Computed values

Within r²SCAN, CsRbPtC2 (space group P3m1) is found to have a cell length a of 5.560 Å and a c lattice constant of 5.207 Å.
Within r2SCAN+D3(BJ), mercuric bromide (space group P-3m1, No. 164) is found to have a cell length a of 4.056 Å and a c lattice constant of 6.261 Å.
CaFeGaO4 (space group Cmcm) was studied in r²SCAN, where its cell length a equals 6.098 Å, its unit-cell parameter b equals 9.261 Å and its c lattice constant equals 6.406 Å.
Within r²SCAN, Nb2SC MAX phase (space group P63/mmc) is found to have a cell length a of 3.324 Å and a c lattice constant of 11.54 Å. When it is measured, a = 3.297, c = 11.547 Å (300 K, powder XRD).
Within r²SCAN, RhPd$_{8}$ (space group I4/mmm, No. 139) is found to have a cell length a of 8.265 Å and a c lattice constant of 3.895 Å.
CdAl$_{4}$As$_{4}$Se (space group R3m, No. 160) was studied in HSE, where its cell length a equals 4.056 Å, its c lattice constant equals 50.36 Å, its crystallographic density D$_{x}$ equals 4.159 g/cc, its mean NN distance equals 2.468 Å and its min. internuclear distance equals 2.401 Å.
Within r²SCAN, BaRh$_{2}$In (space group R-3m, No. 166) is found to have a cell length a of 4.646 Å, a c lattice constant of 16.61 Å, a crystallographic density D$_{x}$ of 7.348 g/cc, a mean NN distance of 2.757 Å and a min. internuclear distance of 2.690 Å.
Within r²SCAN, Sr$_{2}$InSn (space group P2$_{1}$/m, No. 11) is found to have a cell length a of 6.636 Å, a unit-cell parameter b of 4.675 Å and a c lattice constant of 9.646 Å.